Crystal  Space group  Case  Functional  Remark  Result  measured
ZrZnGa2  P4/mmm  at 1.5 GPa  SevenNet-0 (machine-learned potential)  -  lowest optical phonon frequency at Γ (imaginary shown as negative) 109.8 cm⁻¹  -
InYO2 (indium yttrium oxide)  P63/mmc, hexagonal  -  SevenNet-0 (machine-learned potential)  doubtful: it relaxed to a cell whose proportions differ from the given one's by over 8%  V/N 17.2 Å3/atom  -
PtSSe  P3m1  at 2 GPa  rVV10  -  calculated energy gap 0.00 eV  -
ordered Cs0.5Na0.5C  Pmmn, orthorhombic  -  DD-RSH-CAM  -  calculated energy gap 6.40 eV  -
In7N2P4As  R3m, rhombohedral  uniaxial [11-20] strain of -1.5%  HISS  -  calculated energy gap 0.00 eV  -
K4PtP2S8  P-1  -  B3LYP  -  lowest optical phonon frequency at Γ (imaginary shown as negative) 41.47 cm⁻¹  -
Au3VSSe3  R3m, rhombohedral  -  PBEsol+U  -  conduction-band effective mass 0.51 m_0  -
nitrogen  Immm, orthorhombic  pressure: 1.5 GPa  PBE0  -  calculated smallest valence-to-conduction band gap at the same k-point 10.05 eV  N2 (Pa-3): optical gap = 8.5 eV (film, 6 K, VUV absorption)
B5P2AsBi2  C2  -  optPBE-vdW  -  V/N 15.5 Å3/atom  -
Pb2CoZnO2Se2  P3m1, trigonal  -  PBEsol+SOC  not the ground state  magnetic moment 0.36 μB per atom  -
NaAcSeTe  R3m, rhombohedral  -  r2SCAN+D3(BJ)  -  orientationally averaged effective hole mass (harmonic average) 0.760 m_0  -
ordered Nb2Te0.75S0.25  I4mm, tetragonal  -  r2SCAN+D3(BJ)  -  V/N 20.8 Å3/atom  -
TeSe3O  P1, triclinic  -  r2SCAN50  -  V/N 28.2 Å3/atom  -
Ba2AuAs (barium gold arsenide)  R-3m, rhombohedral  -  DFT (PBEsol)  -  modulus of rigidity (Hill average) 13.59 GPa; Hill Young's modulus E_H 35.09 GPa; total energy with respect to the Fm-3m structure 93.18 meV/atom; ν_VRH 0.291; aggregate compressional wave velocity V_P 2.697 km/s  -
CsRbCd2P2  P4mm  -0.8% biaxial strain in the (001) plane  hybrid DFT (HSE06)  -  unit-cell edge length a 4.504 Å; lattice constant c 8.596 Å; volumetric mass density 4.809 g/cm^3; nearest-neighbor distance averaged over all atoms 2.980 Å; shortest P–neighbor distance in the first coordination shell 2.720 Å; maximum first-shell bond length around phosphorus 2.736 Å  -
KGaS3 (potassium gallium sulfide)  Cmc21, orthorhombic  -  DFT (PBEsol)  -  volumetric mass density 2.783 g/cm^3; nearest-neighbor distance averaged over all atoms 2.411 Å; unit-cell edge length a 6.586 Å; unit cell dimension b 10.73 Å; lattice constant c 6.924 Å; mean distance between the gallium site and the 2 closest atoms 2.568 Å  -